| crystal | symmetry | system | measured | functional | remark | ionization energy [eV] |
|---|---|---|---|---|---|---|
| Hf$_5$SSe$_9$ | Cm | isolated sheet, 2 monolayers | - | HSE06+D3(BJ) | - | 6.17 |
| CuAlTe$_2$ (copper aluminum ditelluride) | - | V$_{Te}^{0}$ defect (site 1 of 2) in a sheet, 36-atom supercell | - | DFT-LDA | - | 4.77 |
| LaCuO$_3$ (100) surface | Pbcm | 8.0 Å thick layer | - | HISS | - | 6.43 |
| SrTl$_2$O$_2$ | R-3m | isolated sheet, number of layers: 1 | - | vdW-DF3-opt2 | - | 5.33 |
| CdHg2S3 | Imm2 | (100) surface, 8.3 Å film | - | HSE06 hybrid DFT | - | 6.25 |
| HgZn$_3$Se$_4$ (11-20) surface | P3m1 | 8.1 Å thick layer | - | HISS | - | 6.55 |
| CsRb$_4$F$_5$ (010) surface | C2/m | 8.0 Å thick layer | - | r2SCAN meta-GGA | - | 5.59 |
| InAlPSb | R3m | (11-20) surface, 4.2 Å film | - | HSEsol+SOC | - | 5.72 |
| In$_3$Ga$_2$As$_2$Sb$_3$ (11-20) surface | R3m | 6.6 Å thick layer | - | r2SCAN meta-GGA | - | 4.94 |
| Cd$_2$HgTe$_3$ (010) surface | Cc | 20.7 Å thick layer | - | r2SCAN meta-GGA | - | 5.39 |
| YTaN2O | Pmc21 | (010) surface, 18.4 Å film | - | vdW-DF3-opt2 | - | 5.34 |
| CsK2AsO4 | I-42m | (100) surface, 12.7 Å film | - | r²SCAN+D3(BJ) | - | 5.49 |
| wurtzite MnTe | P63mc | (11-20) surface, 4.4 Å film | MnTe (P63mc): ionisation energy = 5 eV (film, UPS work function plus XPS valence-band maximum) | r2SCAN meta-GGA | not the ground state | 5.10 |
| Cs2SrSn2S4 | C2/m | (110) surface, 7.9 Å film | - | BLYP | - | 3.62 |
| ScSb5Se6Te3 | Cm | sheet, 2 layers | - | r²SCAN+D3(BJ) | doubtful | 4.13 |
| Hf5S7Se3 | - | sheet | - | DFT (PBEsol) | - | 5.88 |